Computed values

In2AlP2As (I-4m2, no. 119) was studied in PBEsol, where its elastic Debye temperature equals 313.4 K.
MgLu2O4 (I4/mmm, no. 139) was studied in r2SCAN, where its volume equals 11.5 Å³/atom.
Within PW91, PbSnS2 (P4/mmm, no. 123) (on the lattice of PbSnSe2) is found to have a shear modulus (Hill average) of 25.19 GPa, a Young's modulus (Hill average) of 60.67 GPa, an elastic constant C11 of 66.19 GPa, an elastic constant C12 of 23.70 GPa, an elastic constant C13 of 12.41 GPa and an elastic constant C33 of 78.56 GPa.
Within SevenNet-l3i5 (machine-learned potential), Zr6FeTe2 (P-62m) (+0.75% shear strain between [0001] and [11-20]) is found to have an energy relative to the unstrained cell of 0.164 meV/atom and a shear stress of 0.328 GPa.
Within PBEsol, YFe2Si2 (I4/mmm, no. 139) (+1% biaxial strain in the (001) plane) is found to have a volume of 14.7 Å³/atom.
Within GFN1-xTB (tight binding), ordered Sn0.125Ge0.625Si0.25 (R3m, no. 160) (at 3 GPa) is found to have a volume of 23.7 Å³/atom.
Within HSE03, rutile (titanium(IV) oxide) (+1.2% biaxial strain in the (001) plane) is found to have a computed band gap of 3.10 eV. Measurements on unstrained TiO2 (rutile, P42/mnm) find a band gap of 3.03 eV.
LiAgGa2O4 (P3m1) was studied in PBEsol, where its volume equals 12.0 Å³/atom.
LiBi2NbO6 (Pm) (+3% biaxial strain in the (010) plane, other dimensions held) was studied in PBEsol, where its energy relative to the unstrained cell equals 5.988 meV/atom and its mean in-plane stress, positive in tension equals 2.344 GPa.
Within PBEsol, RhCu3 (Cmme, no. 67) is found to have a longest distance from Cu to its first shell of neighbours of 3.097 Å.
ZrNi6Ge3Si3 (P-6m2, no. 187) was studied in PBEsol, where its density equals 7.553 g/cm³, its mean distance to the nearest neighbour equals 2.396 Å, its lattice constant a equals 4.967 Å, its lattice constant c equals 7.670 Å and its mean distance from the Ni site to its 10 nearest neighbours equals 2.466 Å.
Within PBE+D4, a 2D form of BiSbTe3 (-0.75% uniaxial strain in its plane, at right angles to a shortest lattice vector) is found to have an energy relative to the unstrained cell of 0.325 meV/atom and a uniaxial stress, positive in tension of -0.418 N/m.